Computed values

Task: estimate the PET-OMAD-S (machine-learned potential) result for Pb2ZnS2Se (Cmc21) (-0.5% biaxial strain in the (001) plane).
Answer: volume 27.6 Å³/atom

Q: What does DFT-LDA give for the Ta-Co-Al compound Ta2Co2Al (P4/mbm) (biaxially strained by +1.5% in the (001) plane)?
A: The mean in-plane stress, positive in tension is 4.117 GPa.

Task: estimate the HSE06 hybrid DFT result for ordered Cd0.25Hg0.25Zn0.5Te0.5Se0.5 (P1) (at the lattice parameters of MgHgZn2Te2Se2).
Answer: electron effective mass 0.09 m_e

Task: estimate the DFT (PBEsol) result for the Y-Sc-Al compound YScAl6 (P4/mmm).
Answer: volume 17.8 Å³/atom

Task: estimate the r²SCAN+SOC result for praseodymium oxyselenide (Pr2O2Se) (P-3m1) (at the lattice parameters of Pr2O2S).
Answer: largest spin moment on one atom 1.827 μB

Q: What does HSE06 hybrid DFT give for ordered Mg0.2Zn0.8S0.8Te0.2 (Imm2)?
A: The volume is 22.2 Å³/atom.

Q: What does HSE06 hybrid DFT give for lanthanum manganese oxide (La2MnO4) (I4/mmm)?
A: The magnetic moment is 0.66 μB/atom.

Q: What does r2SCAN meta-GGA give for the Zr-Au compound ZrAu3 (Pmmn) (biaxially strained by +1.5% in the (010) plane)?
A: The volume is 18.5 Å³/atom.

Task: estimate the DFT-LDA result for indium tin fluoride (In2SnF4) (I4/mmm) (remark: doubtful: the gap is so narrow that the bands may be inverted).
Answer: electron effective mass 0.25 m_e

Task: estimate the PET-MAD-S 1.6 (machine-learned potential) result for Na5H4F (R-3m) (+1% (0001) biaxial strain, out-of-plane dimension fixed).
Answer: energy relative to the unstrained cell 0.523 meV/atom and mean in-plane stress, positive in tension 0.621 GPa

Task: estimate the r2SCAN meta-GGA result for CrTi5HfN7 (R3m).
Answer: formation energy -1.76 eV/atom

Task: estimate the DFT (PBEsol) result for copper hafnium telluride (Cu2HfTe3) (C2/m).
Answer: volume 23.8 Å³/atom
In experiments on Cu2HfTe3 (C2/m), the volume is 24.42 Å³/atom (diffraction).